First-principles data

r²SCAN50 run on monoclinic MnZnF₄ (C2/c) finished: calculated band gap = 8.86 eV
r2SCAN meta-GGA run on ZrMnIr (Imma), -0.75% biaxial strain in the (001) plane finished: density of electronic states g(E) within roughly 0.2 eV on either side of the Fermi level = 0.816 states/eV per atom, largest local magnetic moment (spin contribution) = 2.988 μB
PBE0-1/3 run on C5H5NTe3 (P-1) finished: calculated smallest direct gap = 1.848 eV
PBEsol+D3(BJ) run on cubic SiC₂N₄ (Pn3̄m), +1% biaxial strain in the (001) plane finished: volume per atom = 21.1 A^3/atom
r2SCAN meta-GGA run on monoclinic TiHf₂NbO₈ (Cm), +1.2% uniaxial strain along [001] finished: strain energy Es = 1.377 meV atom⁻¹, uniaxial stress σ (positive in tension) = 2.978 GPa
DFT (PBEsol) run on orthorhombic MnAlSi (Pnma) finished: ΔEf = -0.44 eV atom⁻¹
PET-MAD-S 1.6 (machine-learned potential) run on hexagonal TaTiPtAl₃ (P6̄m2) finished: volume per atom = 15.5 A^3/atom
SevenNet-l3i5 (machine-learned potential) run on Ca4RhAl3 (Pmm2) finished: volume per atom = 27.0 A^3/atom
DFT (PBEsol) run on orthorhombic Mg₂ZnAl (Amm2) finished: isotropic aggregate VP = 5.308 km/s, transverse sound velocity vt of the polycrystalline aggregate = 2.860 km/s, Debye temperature from elastic constants = 359.0 K
PET-OMAD-S (machine-learned potential) run on monoclinic TlCuSnTe₃ (P2₁/m) finished: bulk modulus B0 = 31 GPa
HSE06 hybrid DFT run on palmierite-type Ba₃Nb₂O₈, at 4.5 GPa finished: volume per atom = 16.5 A^3/atom [measured: Ba3Nb2O8 (R-3m) at ambient pressure: volume = 17.29 Å³/atom (diffraction)]
rVV10 run on orthorhombic CClN (Pmmn), at 1.5 GPa finished: calculated band gap = 5.05 eV
DFT (PBEsol) run on tetragonal MnPdNiGa (I4̄m2), +2% biaxial strain in the (001) plane, other dimensions held finished: density of electronic states g(E) within roughly 0.2 eV on either side of the Fermi level = 0.396 states/eV per atom, average electron speed at the Fermi level = 4.800 10⁵ m/s, spin polarisation near the Fermi level = 2.48 %, largest local magnetic moment (spin contribution) = 3.529 μB, E_MCA (positive: easy axis, negative: easy plane) = -0.098 meV atom⁻¹, magneto-crystalline anisotropy energy (MAE) per volume (positive values favour an easy axis) = -1.176 MJ/m³
PET-MAD-S 1.6 (machine-learned potential) run on Au2SnSb (P4/mmm), +1.6% uniaxial strain along [110] finished: strain energy Es = 1.896 meV atom⁻¹, uniaxial stress σ (positive in tension) = 1.648 GPa
r2SCAN meta-GGA run on K2Sc2As2O (I4/mmm) (remark: doubtful: it includes the strain energy of another functional's geometry) finished: ΔEf = -1.74 eV atom⁻¹
r²SCAN+SOC run on tetragonal VRuPd₂ (P4/mmm), on the lattice of VRuCo2 finished: density of electronic states g(E) within roughly 0.2 eV on either side of the Fermi level = 0.648 states/eV per atom
vdW-DF-C09 run on orthorhombic BaFeN₃ (Pmc2₁) finished: calculated band gap = 0.00 eV
N12-SX run on CsTlMg2Sb2 (P-3m1) finished: calculated smallest direct gap = 0.885 eV
HSE06+D3 run on triclinic C₄H₅N₃Se (P1̄) finished: calculated band gap = 4.70 eV
SevenNet-0 (machine-learned potential) run on tetragonal Ta₇Mo (P4/mmm), -1% biaxial strain in the (001) plane finished: volume per atom = 17.8 A^3/atom
PET-OMAD-S+D3(BJ) (machine-learned potential) run on C32H16O6 (P21/c), at 1 GPa finished: lowest zone-center optical phonon frequency (negative if imaginary) = 22.67 cm⁻¹
DFT (PBEsol) run on orthorhombic La₄Ir₃Cu (Pmm2) finished: density of electronic states g(E) within roughly 0.2 eV on either side of the Fermi level = 0.573 states/eV per atom
WC run on trigonal PbMnZnF₆ (P312) finished: volume per atom = 14.9 A^3/atom
WC run on rhombohedral LaYSbBi (R3m) finished: density of electronic states g(E) within roughly 0.2 eV on either side of the Fermi level = 0.160 states/eV per atom, average electron speed at the Fermi level = 5.919 10⁵ m/s
vdW-DF3-opt1 run on orthorhombic Pb₃MgHg₂Te₆ (Cmmm) finished: calculated band gap = 0.00 eV
PBEsol0 run on rhombohedral CdInBiTe (R3m), on the lattice of CdInSbTe finished: calculated smallest direct gap = 0.638 eV
DFT (PBEsol) run on monoclinic In₄GaAlAs₆ (Cm), +0.8% biaxial strain in the (001) plane finished: strain energy Es = 1.153 meV atom⁻¹, direction-averaged in-plane stress σip (positive for tension) = 0.919 GPa
DFT (PBEsol) run on VCo3 (I4/mmm) finished: density of electronic states g(E) within roughly 0.2 eV on either side of the Fermi level = 1.145 states/eV per atom, average electron speed at the Fermi level = 2.347 10⁵ m/s, spin polarisation near the Fermi level = -22.28 %, shear modulus (VRH average) = 126.6 GPa, Hill Young's modulus EH = 321.8 GPa, single-crystal elastic constant C11 = 336.1 GPa
HSE06 hybrid DFT run on PbMg4S3Se2 (Imm2) finished: calculated smallest direct gap = 2.511 eV
SCAN0 run on cubic perovskite sodium niobate, at 2 GPa finished: volume per atom = 11.9 A^3/atom [measured: NaNbO3 (Pm-3m) at ambient pressure: volume = 12.24 Å³/atom (diffraction)]
HSE06 hybrid DFT run on orthorhombic V₆MnCo (Cmmm), +1.5% biaxial strain in the (010) plane finished: calculated band gap = 0.00 eV
SevenNet-l3i5 (machine-learned potential) run on orthorhombic MgCu₂SiTe₄ (Amm2) finished: shear modulus (VRH average) = 15.35 GPa, Hill Young's modulus EH = 40.93 GPa, Poisson's ratio from the Hill-averaged bulk and shear moduli = 0.333, isotropic aggregate VP = 3.524 km/s, transverse sound velocity vt of the polycrystalline aggregate = 1.762 km/s, Debye temperature from elastic constants = 191.6 K